Computed values

Within optB88-vdW, Ca2LaNbO6 (R3) is found to have a calculated E_gap of 3.7 eV.
Within r²SCAN, Ga4AlBAs6 (P3m1) is found to have a calculated E_gap of 0.3 eV.
NaLuBi2O6 (R3) was studied in DD-RSH-CAM, where its calculated E_gap equals 2.2 eV.
Within LDA, tetragonal Cs2Na2Mg4As3P (I4mm, no. 107) is found to have a calculated E_gap of 0.7 eV.
Within SCC-DFTB+LJ (tight binding), cubic methane (I-43m, no. 217) (at a pressure of 2 GPa) is found to have a calculated E_gap of 17.3 eV.
tetragonal ordered Hg0.2Zn0.8S (I-4, no. 82) (+0.8% isotropic strain within the (001) plane) was studied in r²SCAN+SOC, where its calculated E_gap equals 1.9 eV.
MgZn2F6 (P-31m) (at 16 GPa) was studied in mTASK, where its calculated E_gap equals 7.7 eV.
Within r²SCAN+D4, tetragonal Zn2GaPN4 (I-4, no. 82) (+3% equibiaxial strain in (001), other strain components zero) is found to have a calculated E_gap of 2.5 eV.
Within HSE06, B4P3Sb (P3m1) (-0.5% uniaxial strain along [1-100]) is found to have a calculated E_gap of 0.6 eV.
orthorhombic In2TeMoO8 (Cmmm, no. 65) was studied in HISS (remark: doubtful), where its calculated E_gap equals 2.6 eV.
As measured, Cu2ZnSnSe4 (kesterite, I-4) at ambient pressure has a band gap of 1.05 eV (300 K, direct). kesterite copper zinc tin selenide (at a pressure of 6 GPa) was studied in LDA, where its calculated E_gap equals 0.0 eV.
Within HSE06, tetragonal Na2CuTaS4 (I-42m, no. 121) is found to have a calculated E_gap of 2.2 eV.
orthorhombic NaGaSeTe (I2_12_12_1, no. 24) was studied in HSE06, where its calculated E_gap equals 2.5 eV.
monoclinic K2AcLaSe4 (P2/m, no. 10) was studied in SCAN+rVV10, where its calculated E_gap equals 2.7 eV.
Within HSE06, tetragonal SrCd2PtPb (I4mm, no. 107) is found to have a calculated E_gap of 0.0 eV.
Within optB88-vdW, rhombohedral Pb3Sn2SeTe4 (R-3m, no. 166) (+1.6% isotropic strain within the (11-20) plane) is found to have a calculated E_gap of 0.3 eV.
Within r²SCAN, MnNi3Ga2 (P-3m1) (+1.5% biaxial strain in the (0001) plane, other dimensions held) is found to have a calculated E_gap of 0.0 eV.
tetragonal Fr2AuCl5 (P4/mmm, no. 123) (in the Fr2CuCl5 lattice) was studied in GGA-PBEsol, where its calculated E_gap equals 0.0 eV.
Measurements on ZnO2 (Pa-3) find a band gap of 4.6 eV (nanostructure, optical absorption). Within GGA-PBEsol, pyrite-type zinc dioxide is found to have a calculated E_gap of 2.2 eV.
Within LC-ωPBE, LiNbPtZn (F-43m) is found to have a calculated E_gap of 5.3 eV.
Within AM05, rhombohedral Ge3Sn11 (R3m, no. 160) is found to have a calculated E_gap of 0.0 eV.
Within r²SCAN, Sn6SiGe5 (Cm) is found to have a calculated E_gap of 0.0 eV.
BaPdZn2Sn (Imm2) (at 2 GPa) was studied in HSE06, where its calculated E_gap equals 0.0 eV.
Within DD-r²SCANH+SOC, trigonal RbLiHfF6 (P312, no. 149) is found to have a calculated E_gap of 13.5 eV.
Within HSE06, SrCaMgS3 (C2/c) is found to have a calculated E_gap of 3.6 eV.
hexagonal ditungsten nitride (P6_3/mmc, no. 194) (+3% isotropic strain within the (10-10) plane) was studied in HSE06, where its calculated E_gap equals 0.0 eV.
Within HISS, rhombohedral NiAuIn2 (R3m, no. 160) is found to have a calculated E_gap of 0.0 eV.
orthorhombic Cd2Ag3 (Immm, no. 71) was studied in r²SCAN, where its calculated E_gap equals 0.0 eV.
Within LDA, SnSi7C8 (R3m) is found to have a calculated E_gap of 0.6 eV.
MnZnSn (P4/nmm) (on the lattice of MnZnGe) was studied in HSE06, where its calculated E_gap equals 0.0 eV.
Within HSE06, monoclinic Rb2CaThO4 (P2/m, no. 10) (+1.2% isotropic strain within the (010) plane) is found to have a calculated E_gap of 4.6 eV.
As measured, unstrained AlSb (F-43m) has a band gap of 1.6 eV (300 K). cubic aluminium antimonide (F-43m, no. 216) (-1% axial strain in the [111] direction) was studied in LDA, where its calculated E_gap equals 1.0 eV.